1. monoclinic KH3Cu2S2O10 [C2/m]: r²SCAN (remark: doubtful) directional harmonic mean hole mass ⟨1/mh*⟩⁻¹ 3.144 m_0
2. monoclinic Cr7Te8 [C2/m]: GGA-PBEsol ρ 6.971 g cm⁻³, mean nearest-neighbour distance 2.720 Å, a-axis length 11.97 Å, cell parameter along the b axis 7.985 Å, unit-cell edge length c 9.106 Å, lattice angle β of the conventional cell 130.7 °
3. orthorhombic NiFe3O6 [Cmmm], uniaxial strain ∥ [001]: -4.5%, transverse dimensions constant: GGA-PBEsol (remark: doubtful) elastic strain energy 20.66 meV atom⁻¹, axial stress under uniaxial loading (tensile positive) -16.10 GPa
4. FeS [P63/mmc]: HSEsol (remark: doubtful: a missing or small moment may come from starting with too little spin, or none) computed minimum direct energy gap 0.654 eV; vs experimental value: FeS (hexagonal troilite, P-62c): band gap = 0.04 eV
5. cubic Mn7Si [Fm-3m]: PET-OMat-S (machine-learned potential) mean atomic volume 11.6 A^3/atom
6. Ca6SbP5 [P31m]: GAM directional harmonic mean hole mass ⟨1/mh*⟩⁻¹ 0.519 m_0
7. tetragonal ordered Hf0.25Zr0.75O2 [I-42m], (100)-plane biaxial strain: +0.75%: GGA-PBEsol computed energy band gap 4.10 eV
8. ReCoIn [I4mm]: GGA-PBEsol frequency of the lowest Γ-point optical mode (negative values denote imaginary frequencies) 98.16 cm⁻¹
9. tetragonal AgLiCdSiS4 [I-4]: evGW0@r2SCAN computed minimum direct energy gap 3.535 eV
10. monoclinic CuNbO3 [P21/c], (001)-plane biaxial strain: +2%: r²SCAN mean atomic volume 11.2 A^3/atom; vs experimental value: unstrained CuNbO3 (C2/m): volume = 13.54 Å³/atom (diffraction)
11. Si3As4 [P-43m], -4.5% uniaxial strain along [111]: GGA-PBEsol (remark: without LO-TO splitting) ω_max(Γ) 429 cm⁻¹
12. monoclinic Co4Pt3Mn2 [C2/m], under biaxial strain of -3.6% in the (001) plane, other dimensions fixed: HSE N(E) within ~0.2 eV of EF 0.303 states/eV per atom, spin polarization P close to the Fermi level -30.67 %, largest on-site spin moment 3.771 μB
13. trigonal MgGeIn2O5 [P3m1]: r2SCAN+rVV10 computed energy band gap 1.31 eV
14. Ag2CdSiO4 [I-4]: MACE-MPA-0 (machine-learned potential) (remark: without LO-TO splitting) ω_max(Γ) 793 cm⁻¹
15. orthorhombic MnAlGe [Pmmn], 90° spin-spiral state: r²SCAN magnetic moment 0.00 Bohr magnetons per atom; vs experimental value: MnAlGe (Cu2Sb type, P4/nmm): saturation moment per atom = 0.567 μB
16. orthorhombic ordered Sn0.5Ge0.5 [Amm2], -1.5% [100] uniaxial strain: rSCAN computed energy band gap 0.00 eV